Calculations on Ba3Y4O9 (R3) with r2SCAN yield a volume of 17 Å³/atom. Calculations on the (100) surface of AlIn2N3 (I-4m2) (8.4 Å film) with r2SCAN yield a surface energy of 1.8 J/m2. Calculations on a neutral Cu interstitial defect (Cu(i)) in MgNa4Se6Si2 (C2) (26-atom cell) with LDA yield a calculated widest gap near the Fermi level of 1.897 eV and a calculated gap between filled and empty levels of 0.000 eV. Experimentally, undoped MgNa4Se6Si2 (C2) has a band gap of 2.85 eV (UV-vis-NIR diffuse reflectance). Calculations on the (001) surface of MnTa2 (I4/mmm) (19.3 Å film) with MS-B86bl yield a work function of 4.3 eV. With r2SCAN+SOC, we obtain for the (11-20) surface of Ge2MoW (P-6m2) (6.3 Å film) (remark: doubtful: it includes the strain energy of another functional's geometry) a surface energy of 2.2 J/m2. Calculations on a slab model of the (010) surface of MgNi5 (about 11 Å thick) with PBEsol+SOC yield a work function of 4.9 eV. With rSCAN, we obtain for a neutral missing Na atom (v(Na)) in NaMnCl3 (sodium manganese trichloride) (R-3) (30-atom cell) a net spin moment of the cell of 29 μB and a largest spin moment on one atom of 4.512 μB. With LAK, we obtain for a neutral O interstitial defect (O(i)) in Cr3W (Fm-3m) (32-atom cell) (remark: doubtful) a density of states within about 0.4 eV of the Fermi level of 0.656 states/eV per atom. Calculations on a neutral H interstitial defect (H(i)) in rock salt yttrium phosphide (32-atom cell) with PBEsol yield a density of states within about 0.4 eV of the Fermi level of 0.134 states/eV per atom. With r2SCAN, we obtain for Rb replacing Cs (Rb(Cs)) in At3CaCs (P6_3/mmc) (1 in 6) a lattice constant a of 8.701 Å, a lattice constant c of 7.704 Å and a change in volume per atom of -0.302 %. Calculations on Ga replacing Sn (Ga(Sn)) in Ag4Se5Sn2 (C2/m) (1 in 6) with r2SCAN yield a density of states within about 0.4 eV of the Fermi level of 0.413 states/eV per atom. Calculations on a neutral missing Zr atom (v(Zr)) (next to 4 Ge and 2 Si) in GeSiZr3 (C2/m) (30-atom cell, from the pure elements) with r2SCAN+SOC (remark: doubtful: it includes the strain energy of another functional's geometry) yield a formation energy of 4.0 eV. With HSE06, we obtain for the (110) surface of ZrAuZn2 (Fm-3m) (6.7 Å film) a density of states within about 0.2 eV of the Fermi level of 0.408 states/eV per atom. Calculations on Br replacing F (Br(F)) (site 2 of 5) in BC2CsF8 (P2_1/m) (1 in 16) with CAM-B3LYP yield a calculated widest gap near the Fermi level of 10.05 eV and a calculated gap between filled and empty levels of 10.05 eV. With PET-OMAD-S (machine-learned potential), we obtain for AlAs3In4P2 (Cm) a formation energy of -0.2 eV/atom. Calculations on AuBaIn2Si (I4mm) with PET-MAD-S 1.6 (machine-learned potential) yield a formation energy of -0.6 eV/atom.